Formula  Symmetry  System  Method  Remark  Volume [Å³ per atom]  measured
Ti2W3Ni  C2  at 6 GPa  r²SCAN  -  15.0  -
cubic Sc2GeTe4  Fd-3m  -  HSE  -  32.4  -
Kr  Fm-3m  -  PET-MAD-S 1.6+D3(BJ) (machine-learned potential)  -  47.1  -
rhombohedral BiFeO3  R3c  -  CHGNet 0.3.0 (machine-learned potential)  not the ground state  12.8  volume = 12.46 Å³/atom (298 K, diffraction)
rhombohedral AlSCl  R3m  -  r²SCAN+D3(BJ)  -  22.9  -
C5H5Cl3Ti  P21/m  -  rVV10  -  13.9  volume = 14.71 Å³/atom (296 K, diffraction)
orthorhombic MgCdHg2Se4  Pmm2  -  MACE-MPA-0 (machine-learned potential)  -  29.9  -
monoclinic Mg2SnO4  C2/m  ε_[100] = +0.75%, uniaxial  GGA-PBEsol  -  11.5  -
monoclinic C8H6Se2  P21/c  -  HSE06+D3(BJ)  -  12.0  -
tetragonal Hf2Ni2GaBi  P-4m2  -  PET-OMat-S+D3(BJ) (machine-learned potential)  -  18.0  -
rhombohedral VMn2GaO6  R3  -  MACE-MPA-0 (machine-learned potential)  -  10.8  -
hexagonal MoCo7  P-6m2  -  MS-B86bl  doubtful  10.9  -
rhombohedral Hf6NO  R-3  -  HSE  -  17.4  -
CuSnNS  R-3m  -  GGA-PBEsol  -  14.8  -
La2Ni2O7  Fd-3m  -  PET-MAD-S 1.6 (machine-learned potential)  -  12.1  -
Ta4Ga3Al  Pmm2  +1.5% uniaxial strain along [001]  HSE  -  16.4  -